- Ti5Si3N (space group P63/mcm, hexagonal): r2SCAN atomic volume 14 A^3/atom
- Cs2Pd3S4 (space group Fmmm, orthorhombic): r²SCAN+rVV10 atomic volume 26 A^3/atom; vs lab value: Cs2Pd3S4 (C2/m): volume = 25.94 Å³/atom (diffraction)
- LaPtGeSi (space group Cmcm, orthorhombic): r2SCAN atomic volume 20 A^3/atom
- KCl: r²SCAN+rVV10 atomic volume 30 A^3/atom; vs lab value: volume = 31.08 Å³/atom (298 K, diffraction)
- Th4C3 (space group R-3m, rhombohedral): r²SCAN+rVV10 atomic volume 22 A^3/atom
- Y3MgAl (space group Cmcm, orthorhombic): r2SCAN atomic volume 27 A^3/atom
- hexagonal Pd2Ge (space group P-62m, hexagonal): r2SCAN atomic volume 15 A^3/atom
- HoFe2Al (space group R-3m, rhombohedral): r2SCAN atomic volume 16 A^3/atom
- Tm2CuO4 (space group P21/c): r²SCAN+U atomic volume 12 A^3/atom
- BaCrO4 (space group Pnma, orthorhombic), NSP calculation: r²SCAN+U atomic volume 15 A^3/atom; vs lab value: BaCrO4 (Pnma): volume = 15.38 Å³/atom (diffraction)
- Mn2Co3Si (space group P63/mmc, hexagonal): r2SCAN atomic volume 12 A^3/atom
- ZnAl2GeN4 (space group Pmn21, orthorhombic): HSE06 atomic volume 11 A^3/atom
- SrCuSn2 (space group Cmcm, orthorhombic): r2SCAN atomic volume 25 A^3/atom; vs lab value: volume = 25.24 Å³/atom (diffraction)
- MnPdO4 (space group P2/m, monoclinic): r2SCAN atomic volume 10 A^3/atom
- K3Se5 (space group P1): r2SCAN atomic volume 33 A^3/atom
- Hg2Tl7 (space group C2/m, monoclinic): r²SCAN+rVV10 atomic volume 28 A^3/atom
- Sc5SbTe4 (space group R-3m, rhombohedral): r2SCAN atomic volume 26 A^3/atom
- AgZn2O(BO3) (space group P21/c, monoclinic): r2SCAN atomic volume 14 A^3/atom
- LaNiSi2 (space group Cmcm): r2SCAN atomic volume 18 A^3/atom
- Dy2Pd2Ga (space group Immm): r2SCAN atomic volume 20 A^3/atom
- SbSiTe3 (space group R-3, rhombohedral): HSE06+D3 atomic volume 30 A^3/atom
- Sc2Fe3Ir (space group P63/mmc): r2SCAN atomic volume 15 A^3/atom
- Sr2Ag3Al (space group Cm): r2SCAN atomic volume 25 A^3/atom
- LaOSe (space group Cmce, orthorhombic): r²SCAN+rVV10 atomic volume 21 A^3/atom